DFT results

1. HfGeO4 (Pnc2): DFT (LDA) (remark: doubtful: it relaxed to a cell whose proportions differ from the given one's by over 8%) formation enthalpy -2.94 eV per atom
2. Sc2Co3Si (P6_3/mmc): DFT-PBE lattice parameter along the a axis 5.018 Å, length of lattice vector c 7.480 Å; vs observed: a = 4.945, c = 7.91 Å (diffraction)
3. SnSiO4 (Cmmm): DFT-HSE06 computed electronic band gap 3.78 eV
4. Fe8Co5Pd3 (Cmm2), +3% biaxial strain in the (001) plane, other dimensions held: PET-OMat-S (machine-learned potential) strain energy 25.07 meV per atom, average in-plane stress (tensile positive) 10.01 GPa
5. Sn2SiGeSe8, two-dimensional crystal, +2.4% in-plane biaxial strain: DFT (LDA) strain energy 13.23 meV per atom, average in-plane stress (tensile positive) 2.178 N/m
6. InAl7N8 (Cm), +1.6% uniaxial strain along [100]: HSE06@PBE computed electronic band gap 3.77 eV
7. ZrMoN2 (P-3m1), under uniaxial strain of +2% in the [1-100] direction, other dimensions fixed: DFT-r2SCAN N(E) within ~0.2 eV of EF 0.332 states/eV per atom, ⟨vF⟩ 3.445 10⁵ m/s
8. Bi2S3, two-dimensional crystal: TPSS E_vac − E_VBM 5.91 eV
9. Al3As2Sb (P3m1), under biaxial strain of +1% in the (0001) plane: SevenNet-0+D3(BJ) (machine-learned potential) volume 25.1 Å³/atom
10. Si5C4Sn (R3m), at 3 GPa: rev-vdW-DF2 volume 13.0 Å³/atom
11. HgPNI2 (Amm2): DFT (LDA) (remark: doubtful) hole effective mass mh* harmonically averaged over directions 0.731 m_0
12. GeSiO4 (C222_1), under uniaxial strain of +2% in the [001] direction, other dimensions fixed: GLLB-SC hole effective mass mh* harmonically averaged over directions 3.022 m_0
13. InAlAsSb (Pmm2): DFT-PBE formation enthalpy -0.22 eV per atom
14. InGa2As3 (I-4m2), under biaxial strain of -1.6% in the (001) plane: GFN1-xTB (tight binding) (remark: without LO-TO splitting) top zone-centre optical mode 244 cm⁻¹
15. SnCdO2 (P2_1/m): PBEsol+D3(BJ) formation enthalpy -1.16 eV per atom
16. V6CoNi (Pm-3): optB88-vdW volume 12.6 Å³/atom
17. smithsonite (ZnCO3) (R-3c): GLLB-SC computed electronic band gap 6.17 eV
18. zinc-blende CdTe (F-43m), +2.4% uniaxial strain along [111]: bond-order (force field) volume 34.5 Å³/atom; vs observed: unstrained CdTe (F-43m): volume = 34.01 Å³/atom (diffraction)
19. InGaAlP3 (P6_3mc): DFT-PBEsol (remark: without LO-TO splitting) top zone-centre optical mode 445 cm⁻¹
20. hexagonal LaBr3: DFT-HSE06 computed electronic band gap 4.57 eV; vs observed: band gap = 5.9 eV
21. GaAlP2 (P3m1), +3% strain applied along the [0001] axis: DFT (LDA) lowest Γ-point phonon frequency excluding acoustic modes (imaginary reported as negative) 93.22 cm⁻¹, average ε∞ 9.556
22. Mo3Ru5 (Pmm2), under biaxial strain of +1.5% in the (001) plane: DFT-r2SCAN distance from Mo to its farthest first-shell neighbor 2.831 Å, out-of-plane strain ε⊥ for the (001) orientation -1.250 %
23. Cd4ZnO5 (R-3m): SevenNet-0 (machine-learned potential) lowest Γ-point phonon frequency excluding acoustic modes (imaginary reported as negative) 51.46 cm⁻¹
24. Mn9CrV2O16 (C2/m): PBE+U formation enthalpy -2.17 eV per atom
25. LaOI (P4/nmm): DFT (LDA) computed electronic band gap 3.06 eV; vs observed: optical gap = 4.82 eV (powder, diffuse reflectance edge)
26. MgZnTe2 (R3m), at 1 GPa: DFT-PBEsol lattice parameter along the a axis 4.370 Å, length of lattice vector c 21.67 Å, ρ 4.794 g/cc, mean nearest-neighbour distance 2.652 Å, distance from magnesium to the closest atom in its first coordination shell 2.722 Å, distance from Mg to its farthest first-shell neighbor 2.766 Å
27. BaSrTi2O6 (Amm2), under biaxial strain of +3% in the (001) plane: DFT-HSE06 computed lowest direct band-gap energy E_dir 3.715 eV; vs observed: BaSrTi2O6 (alloy, Pm-3m): smallest direct gap = 3.96 eV (film, optical transmittance)
28. K2TaNbO6 (P4/mmm): DFT-PBEsol relative total energy (P4mm phase taken as zero) 1.28 meV per atom
29. LaScSi2O7 (C2): DFT-r2SCAN electron effective mass 2.15 m_0
30. WMoC2 (P63/mmc), +1.5% biaxial strain in the (0001) plane: DFT-PBEsol N(E) within ~0.2 eV of EF 0.311 states/eV per atom, strain energy 11.18 meV per atom, average in-plane stress (tensile positive) 11.17 GPa
31. Sn4S5Se2Te (Cm), under biaxial strain of +2.25% in the (001) plane: DFT-PBEsol volume 26.0 Å³/atom
32. NiAs-type PtBi: rev-vdW-DF2 volume 24.0 Å³/atom; vs observed: volume = 22.13 Å³/atom (diffraction)